DFT results

formula	symmetry	system	observed	functional	remark	result
NiCoRuSi₆	Imm2	-	-	DFT-PBEsol	-	average DOS within approximately ±0.2 eV of the Fermi level 0.374 states/eV per atom
Sn₃MgO₄	Cm	[001] axis strained uniaxially by +2.4%	-	PBE+D3(BJ)	-	mean strain normal to the load axis -0.354 %
Ti₂TaC₃	P6̄m2	-	-	DFT-PBE	-	calculated band gap E_g 0.00 eV
ZrGeSi2O8	Pm	-	-	rigid-ion Morse (force field)	without LO-TO splitting	highest optical phonon frequency at Γ 990 1/cm
VMnP₂	P3̄m1	-	-	MACE-MPA-0 (machine-learned potential)	-	G_VRH 99.47 GPa; VRH-averaged elastic modulus E 245.8 GPa; C11 203.9 GPa; C12 93.86 GPa; C13 132.1 GPa; C33 333.1 GPa
Si2GeSn	Pmm2	+1% uniaxial strain along [001]	-	revTPSS	doubtful: so small a gap may close between the k-points	calculated band gap E_g 0.02 eV
ordered Cd₀.₅Hg₀.₅Br₂	P4̄m2	ε_biax = -0.75% in the (001) plane	-	GW (G₀W₀@PBE)	-	calculated band gap E_g 3.18 eV
Co₉NbTaTi	P4mm	ε_biax = +2% in the (001) plane	-	PET-OMat-S (machine-learned potential)	-	strain energy E_s 7.283 meV per atom; mean in-plane normal stress in the tension-positive convention 4.694 GPa
Y4Sb2Se3	P-43m	-	-	PET-OMat-S+D3(BJ) (machine-learned potential)	-	volume per atom 35.2 Å³/atom
rhombohedral Bi	R-3m	at 3 GPa	Bi (R-3m) at ambient pressure: smallest direct gap 0.01 eV (0 K, L-point gap of a semimetal, indirect band overlap)	PW91	-	calculated band gap E_g 0.00 eV
ordered Hf₀.₅Zr₀.₅O₂	P4/mmm	-	-	GW (G₀W₀@PBE)	-	calculated smallest valence-to-conduction band gap at the same k-point 4.794 eV
GeSb₂Se₂Te₂	-	free-standing 2D crystal, +3.6% in-plane biaxial strain	-	HSEsol	-	calculated band gap E_g 0.40 eV
Ni₃FeMn₂	Pmmm	ε = -3% along [100], all other strain components zero	-	DFT-PBEsol	-	avg. NN distance r_NN 2.359 Å; shortest Fe nearest-neighbour distance 2.359 Å; maximum distance from Fe to its first-shell neighbors 2.464 Å
Sc2AlGa3Sb6	Cm	at 1.5 GPa	-	optB88-vdW	-	calculated band gap E_g 0.00 eV
h-BN-type MgO	-	-	MgO (Fm-3m): formation enthalpy -601.6 kJ/mol	RPBE	-	formation energy from the elements -2.64 eV/atom
SnHf₃O₈	Pmm2	[100] axis strained uniaxially by +1%	-	DFT-PBEsol	-	average electron effective mass 0.43 mₑ
SnPbBa₂O₆	P4/mmm	[110] axis strained uniaxially by +0.5%	-	PET-OMAD-S (machine-learned potential)	-	volume per atom 15.0 Å³/atom
Sn₃Cr₂Sr	P2₁2₁2	-	-	DFT-PBE	-	maximum site-projected spin moment 2.880 μB
SnHfSe₂Te₂	-	free-standing 2D crystal	-	DFT-PBE	-	average DOS within approximately ±0.2 eV of the Fermi level 0.261 states/eV per atom
ordered SnHf₀.₅Zr₀.₅O₃	Fm3̄m	-	-	DFT-PBEsol	-	volume per atom 13.9 Å³/atom
PtNi3Ge4	Pm	+3% biaxial strain in the (001) plane	-	PET-OMat-S (machine-learned potential)	-	strain energy E_s 13.26 meV per atom; mean in-plane normal stress in the tension-positive convention 4.706 GPa
Hg₃B₂Ge₃C₂	P6̄m2	-	-	DFT-PBE	-	unit-cell edge length a 3.589 Å; c-axis lattice parameter 16.00 Å; D_calc 8.048 g cm⁻³; avg. NN distance r_NN 2.251 Å
C15 Zn₂Zr	-	at a pressure of 6 GPa	-	SCAN	-	average DOS within approximately ±0.2 eV of the Fermi level 1.194 states/eV per atom
WMnSrBaO₆	F4̄3m	at a pressure of 16 GPa	-	DFT-PBEsol	-	volume per atom 11.2 Å³/atom
TiCoNiSi6	P3m1	-2% uniaxial strain along [1-100]	-	DFT-PBEsol	-	unit-cell edge length a 3.616 Å; c-axis lattice parameter 10.77 Å; D_calc 4.479 g cm⁻³; avg. NN distance r_NN 2.312 Å; shortest Ti nearest-neighbour distance 2.575 Å; maximum distance from Ti to its first-shell neighbors 2.832 Å
SiC	P3m1	-	SiC (zinc-blende (B3, 3C), F-43m): bulk modulus 221 GPa (powder, 300 K, in situ synchrotron XRD)	DFT-PBE	-	bulk modulus K 213 GPa
TiSnS4	P-3m1	-	-	vdW-DF	-	calculated smallest valence-to-conduction band gap at the same k-point 0.654 eV
Zn₃CdMg₂O₆	Pmmm	ε_biax = +1.6% in the (001) plane	-	DFT-r2SCAN	-	strain energy E_s 5.317 meV per atom; mean in-plane normal stress in the tension-positive convention 5.166 GPa
SnSi₅C₆	C2	at a pressure of 5 GPa	-	DFT-PBE	-	average electron effective mass 0.29 mₑ
HInO₂	Pmn2₁	[001] axis strained uniaxially by -1.5%	-	PET-OMat-S (machine-learned potential)	-	strain energy E_s 1.183 meV per atom; uniaxial stress (+ tensile, − compressive) -2.317 GPa
Mn₂LaKO₆	P4/mmm	treated as non-magnetic	-	DFT-r2SCAN	-	calculated band gap E_g 0.00 eV
AlFeBi₂O₆	P4/mmm	at a pressure of 8 GPa	-	DFT-PBE	-	average DOS within approximately ±0.2 eV of the Fermi level 0.301 states/eV per atom; electron spin polarization in an energy window around E_F -57.44 %